DFT results

crystal & symmetry & system & functional & result & measured \\
\hline
I-Cu$_2$WSe$_4$ & - & temperature: 900, bands: hse06, carriers: electrons, doping: 19 & strained cells' levels (r2SCAN, without spin-orbit coupling) & electrons' deformation potential 1.4 eV & - \\
(001)-oriented CsIn$_2$Sb$_2$ surface & Immm & - & r2SCAN+rVV10 & work function 1.9 eV & - \\
rutile GeO2 & P42/mnm & temperature: 300, grain: 20 & DFT-PBEsol & lattice thermal conductivity in its best direction at 300 K by the Boltzmann equation in PBEsol 55.28 W/(m K); mean lattice thermal conductivity with one isotope of each element at 300 K by the Boltzmann equation in PBEsol 43.31 W/(m K); share of the heat-carrying phonons' scattering that is by four-phonon collisions at 300 K by the Boltzmann equation in PBEsol 3.3 %; free path beyond which half of the heat is carried at 300 K by the Boltzmann equation in PBEsol 56.1 nm; lattice thermal conductivity along a at 300 K by the Boltzmann equation in PBEsol 33.99 W/(m K); lattice thermal conductivity along b at 300 K by the Boltzmann equation in PBEsol 33.99 W/(m K) & GeO2 (P42/mnm): thermal conductivity 52.9 W/(m K) (film, 1100 nm, along c, 300 K, time-domain thermoreflectance) \\
BaCaMgTe$_3$ & Pnma & - & DFT-r2SCAN & volume 35 Å³/atom & - \\